First-principles data

We ran r²SCAN on a neutral In-site vacancy (V_In) (site 5 of 6) in In3NPSb in No. 8 (36 atoms per supercell) and found that its maximum host-atom displacement is 0.617 Å.

When a (110)-oriented VGeO4 surface in No. 109 (film 6.6 angstroms in thickness) is calculated with HSE, the average nearest-neighbor distance is 1.812 Å, the distance between the top and bottom atomic planes of the slab is 6.285 Å and the smallest interatomic separation is 1.753 Å.

We ran HSE on a neutral P vacancy (next to 1 Ag, 2 Hg and 1 P) in Ag5Hg4P8Cl5 in C2/m (44-atom cell, from the pure elements) (remark: doubtful: it includes the strain energy of another functional's geometry) and found that its formation energy is 2.75 eV.

We ran r²SCAN on a film, in (110) orientation, of IrCu (thickness ≈ 8 Å, indexed as {110} in the underlying tetragonal cell, Ni substituted for the outermost Cu) and found that its electronic DOS in a window of about ±0.2 eV centered on the Fermi energy is 0.946 states/eV per atom, its spin polarization P close to the Fermi level is -14.18 % and its maximum spin magnetic moment on a single atom is 0.793 μ_B.

When Cd substituting for Sc in ScNi2AsO6 in R3 (1 in 4) is calculated with GGA-PBEsol, the computed maximum bandgap in the neighbourhood of the Fermi energy is 0.822 eV and the computed gap between the highest occupied and lowest unoccupied levels is 0.000 eV.

We ran HSEsol on MgTl2SiTe3Se in Cm and found that its electron effective mass m* is 0.33 m0.

We ran SevenNet-0 (machine-learned potential) on CrMn2Ga in No. 123 (remark: doubtful: it relaxed to a cell whose proportions differ from the given one's by over 8%) and found that its elastic constant C44 is 85.82 GPa, its ν (Hill average) is 0.374, its polycrystalline longitudinal sound velocity is 6.280 km s⁻¹, its polycrystalline transverse sound velocity is 2.814 km s⁻¹ and its Debye temperature from elastic wave velocities is 409.6 K.

When a (100)-oriented La2Zn2In surface in No. 127 (film 7.2 angstroms in thickness) is calculated with r²SCAN, the average nearest-neighbor distance is 2.844 Å, the distance between the top and bottom atomic planes of the slab is 5.891 Å and the smallest interatomic separation is 2.548 Å.

We ran rVV10 on a neutral Se-site vacancy (V_Se) (site 5 of 5) in Zr2Pt3S5Se5 in No. 156 (45-atom cell, μ_i = μ_i(pure element)) and found that its formation energy is 2.94 eV.

When a neutral In-site vacancy (V_In) (site 2 of 6) in In8P7As in No. 38 (32 atoms per supercell) is calculated with r²SCAN (remark: doubtful: the moment doesn't fit the electron count, so bands are partly filled on this k-mesh), the computed maximum bandgap in the neighbourhood of the Fermi energy is 0.692 eV and the computed gap between the highest occupied and lowest unoccupied levels is 0.000 eV.

We ran r²SCAN on substitutional Al on the Ga site (Al_Ga) in HfCoNiGa in No. 216 (1 of 8 replaced) and found that its substitutional energy is -0.37 eV.

We ran GGA-PBEsol on a neutral Si-on-Ge antisite (6-fold site) in SnGe3Si2N8 in C2/m (28-atom cell, from the pure elements) and found that its formation energy is -2.37 eV.

We ran BEEF-vdW on Ni5As2 in No. 72 (remark: doubtful: it includes the strain energy of another functional's geometry) and found that its enthalpy of formation is -0.20 eV per atom. In the lab, Ni5As2 (P63cm) shows a formation enthalpy of -251.1 kJ/mol (single crystal, 298.15 K).

We ran MACE-MPA-0 (machine-learned potential) on the (110) surface of PdNi2Sn4 in C2/m (11.6 Å film) and found that its surface energy per unit area is 0.89 J/m2.

We ran r²SCAN on a (110)-oriented V2Pt3Zn surface in No. 123 (film 5.8 angstroms in thickness) and found that its computed band gap is 0.00 eV.

We ran r²SCAN on a neutral Sb-site vacancy (V_Sb) (site 1 of 2) in Ga4AsSb3 in No. 115 (32 atoms per supercell) and found that its mean outward displacement of first-shell atoms from the defect site is -0.191 Å and its maximum host-atom displacement is 0.194 Å.

When TiCoP in Pnma is calculated with PET-OMat-S (machine-learned potential), the cell volume per atom is 12.2 Å^3/atom.

We ran GGA-PBEsol on ScHfPd4Ga2 in No. 187 and found that its electronic DOS in a window of about ±0.4 eV centered on the Fermi energy is 0.536 states/eV per atom.

When a (100)-oriented MgFe4Sn6 surface in No. 121 (film 9.8 angstroms in thickness) is calculated with optB88-vdW, the magnetization M is 0.76 Bohr magnetons per atom.

We ran PET-MAD-S 1.6 (machine-learned potential) on Sc2Te3 in No. 12 and found that its polycrystalline shear modulus in the Voigt-Reuss-Hill approximation is 28.49 GPa, its polycrystalline Young's modulus (Hill) is 69.12 GPa, its ν (Hill average) is 0.213, its polycrystalline longitudinal sound velocity is 3.874 km s⁻¹, its polycrystalline transverse sound velocity is 2.339 km s⁻¹ and its Debye temperature from elastic wave velocities is 247.4 K.

When Fe3Pd5 in No. 123 is calculated with EAM (force field) (remark: without LO-TO splitting), the ω_max(Γ) is 242 cm-1.

We ran AM05 on a neutral Ge vacancy (next to 1 C) in Sn2Ge3C in Cm (30-atom cell, from the pure elements) (remark: doubtful: it includes the strain energy of another functional's geometry) and found that its formation energy is 0.43 eV.

We ran GAM on the (110) surface of Mg3HfNi4 in P4/mmm (10.9 Å film) and found that its work function Φ is 3.90 eV.

When the (11-20) surface of Sc6ReO12 in R-3 (9.2 Å film) is calculated with HSE, the ionisation energy is 3.71 eV.

We ran PET-OMat-S (machine-learned potential) on SrRh2Bi2 in No. 11 and found that its cell volume per atom is 24.8 Å^3/atom.

When substitutional Hg on the Bi site (Hg_Bi) in Bi4Si3O12 in No. 220 (1 of 8 replaced) is calculated with DFT-LDA, the computed maximum bandgap in the neighbourhood of the Fermi energy is 2.657 eV and the computed gap between the highest occupied and lowest unoccupied levels is 0.000 eV. As measured, undoped Bi4Si3O12 (I-43d) has an optical gap of 4.35 eV (single crystal, transmission cut-off wavelength).

We ran AM05 on neutral antisite La on the Ba sublattice (La_Ba) in Ba2LaTaO6 in No. 148 (30 atoms per supercell) (remark: doubtful) and found that its total spin magnetic moment of the cell is 0.243 μ_B and its maximum spin magnetic moment on a single atom is 0.053 μ_B.

When Ba2TeH2 in No. 139 is calculated with r²SCAN, the cell volume per atom is 27.0 Å^3/atom.

We ran r²SCAN on a neutral Fr-site vacancy (V_Fr) in Fr2PdBr6 in No. 225 (36 atoms per supercell) and found that its mean outward displacement of first-shell atoms from the defect site is 0.007 Å and its maximum host-atom displacement is 0.025 Å.

We ran PBEsol+D3(BJ) on a (11-20)-oriented Ga3AlP3Sb surface in No. 160 (film 7.9 angstroms in thickness) (remark: doubtful: it includes the strain energy of another functional's geometry) and found that its surface energy per unit area is 0.96 J/m2.

We ran SevenNet-l3i5 (machine-learned potential) on the (001) surface of Zr8Bi in I4/mmm (8.4 Å film) and found that its surface energy per unit area is 0.93 J/m2.

We ran TM on the (110) surface of Cs3IrH6 in Fm-3m (9.5 Å film) and found that its conduction band minimum below the vacuum level is 1.66 eV.